DFT results

Crystal & Space group & System & experimental value & Theory & Remark & Result \\
\hline
Nb5MoC3N3 & P3m1, no. 156 & under biaxial strain of -0.75% in the (0001) plane & - & r2SCAN & - & lattice parameter along the a axis 2.990 Å; c-axis lattice parameter 16.57 Å; density 8.264 g cm⁻³; mean NN distance 2.179 Å; shortest Nb–neighbor distance in the first coordination shell 2.156 Å; first-shell Nb bond distance (max.) 2.307 Å \\
Co4HfZrSi4 & Cmmm & - & - & PET-OMat-S (machine-learned potential) & without LO-TO splitting & highest Γ-point phonon frequency 498 cm-1 \\
NbW3 & Ama2 & - & - & PET-MAD-S 1.6 (machine-learned potential) & - & bulk modulus 218 GPa \\
TaVSn2S6TeSe & P3m1, no. 156 & - & - & rVV10 & - & calculated E_gap 0.00 eV \\
Bi5AsSe3Te3 & P3m1 & - & - & SevenNet-0+D3(BJ) (machine-learned potential) & - & lowest zone-center optical phonon frequency (negative if imaginary) 15.56 cm-1 \\
GaAl3O6 & R3, no. 146 & under biaxial strain of -0.75% in the (0001) plane & GaAl3O6 (alloy, R-3c): band gap 7.88 eV (film, XPS energy-loss onset) & HSE06@PBE & - & calculated E_gap 7.22 eV \\
HfZrN2 & P4/mmm, no. 123 & constrained to the HfTiN2 lattice & - & PBEsol & - & calculated E_gap 0.00 eV \\
TaMoN2 & C2/m, no. 12 & uniaxial strain ∥ [010]: -0.8% & - & PET-MAD-S 1.6 (machine-learned potential) & - & average volume per atom 10.4 A^3/atom \\
CdPTe3 & C2/m & +3.6% biaxial strain in the (001) plane & - & PBE+D3(BJ) & doubtful: the gap is so narrow that the bands may be inverted & hole effective mass (harmonic mean over directions) 0.429 m_e \\
PdNi & Pmmn, no. 59 & NSP calculation & - & revPBE & - & calculated E_gap 0.00 eV \\
yttrium niobate & P-4m2, no. 115 & - & - & r2SCAN & - & E_form -3.22 eV per atom \\
face-centered cubic molybdenum & - & - & Mo (Im-3m): volume 15.57 Å³/atom (diffraction) & PET-MAD-S 1.6 (machine-learned potential) & - & average volume per atom 16.0 A^3/atom \\